Task: estimate the PBEsol+U+V result for Mn9O8Cl2 [P-4m2] (element: Mn).
Answer: mean U by linear response 6.30 eV, mean V to the ligands by linear response 0.85 eV and d share of the valence-band top by PBEsol+U+V 15 %

Task: estimate the r²SCAN result for orthorhombic ThVS3 [Pnma, no. 62].
Answer: magnetic moment 0.00 μB/atom

Q: What does HSE06 give for monoclinic (C3H3N3)2(I2) [C2/m, no. 12]?
A: The calculated least direct gap is 3.71 eV.

Q: What does r²SCAN give for cubic V2ReMn [Fm-3m, no. 225]?
A: The largest atomic moment is 2.65 μB, the magnetisation is 0.04 T and the size of the spin polarisation at Fermi level is 26 %.

Task: estimate the r²SCAN result for hexagonal Hf6RuSb2 [P-62m, no. 189].
Answer: magnetic moment 0.00 μB/atom

Task: estimate the r²SCAN+U result for triclinic CsMnVO4 [P1, no. 1].
Answer: density 3.43 g/cm³ and energy above competing phases 60 meV/atom

Task: estimate the r²SCAN result for hexagonal Be3BN3 [P6_3/m, no. 176].
Answer: magnetic moment 0.00 μB/atom

Task: estimate the optB86b-vdW result for ZrH2I2 [C2/m].
Answer: formation energy -0.59 eV/atom

Q: What does the Bethe-Salpeter equation (on r²SCAN's bands) give for CsLuO2 [P63/mmc]?
A: The binding energy of the lowest singlet exciton by the Bethe-Salpeter equation is 0.366 eV, the height of the first bright exciton above the lowest singlet is 8 meV, the separation of the lowest singlet from the first that isn't dark is 8 meV, the total oscillator strength of the first bright exciton is 0.53 per nm³ and the best-polarised oscillator strength of the first bright exciton is 1.6 per nm³.

Task: estimate the r²SCAN+rVV10 result for tetragonal KTiSb [P4/nmm, no. 129].
Answer: volume 29.3 Å³/atom

Q: What does r²SCAN give for hexagonal Sc2Mo2AlC3 [P6_3/mmc, no. 194]?
A: The largest atomic moment is 0.16 μB, the magnetisation is 0.01 T, the size of the spin polarisation at Fermi level is 17 % and the lead of parallel spins over the best other order is 5 meV per magnetic atom.

Task: estimate the r²SCAN result for cubic CaAg3Fe4O12 [Im-3, no. 204].
Answer: formation energy -1.25 eV/atom

Q: What does r²SCAN give for rhombohedral aluminum fluoride (AlF3) [R-3m, no. 166]?
A: The volume is 13.4 Å³/atom.
When AlF3 (R-3c) is measured, the volume is 10.90 Å³/atom (diffraction).

Task: estimate the r²SCAN result for cubic rhodium (Rh) [Fm-3m, no. 225].
Answer: formation energy 0.00 eV/atom

Q: What does r²SCAN give for orthorhombic NpFeB4 [Pbam, no. 55] (remark: the magnetic order is undecided)?
A: The largest atomic moment is 2.91 μB, the magnetisation is 0.99 T and the size of the spin polarisation at Fermi level is 75 %.

Task: estimate the r²SCAN result for BaO [P-6m2].
Answer: magnetic moment 0.00 μB/atom

Q: What does r²SCAN give for LiAsN2 [Pna21]?
A: The formation energy is -0.25 eV/atom.

Q: What does r²SCAN+rVV10 give for cubic RbTl2SbF6 [Fm-3m, no. 225]?
A: The formation energy is -2.23 eV/atom.

Q: What does r²SCAN+rVV10 give for BaHg2ZnSe4 [I222]?
A: The formation energy is -0.94 eV/atom.

Task: estimate the GGA-PBE result for Zr3Os5Al [R-3m].
Answer: volume 16.9 Å³/atom

Task: estimate the r²SCAN result for tetragonal CsNa4Li [I4/mcm, no. 140].
Answer: volume 49.6 Å³/atom

Q: What does r²SCAN give for tetragonal K2OsTaO6 [P4/mmm, no. 123]?
A: The largest atomic moment is 1.07 μB and the lead of parallel spins over the best other order is -308 meV per magnetic atom.

Q: What does G0W0 with the Wannier-Mott model (from r²SCAN) give for zinc blende cadmium sulfide [F-43m, no. 216] (remark: with the Wannier-Mott model standing in for that equation)?
A: The calculated optical gap by G0W0 and the Bethe-Salpeter equation is 2.31 eV.
As measured, it has a band gap of 2.4 eV (sphalerite).

Task: estimate the r²SCAN+U result for hexagonal Ba2MnPtO6 [P-6m2, no. 187].
Answer: magnetic moment 0.00 μB/atom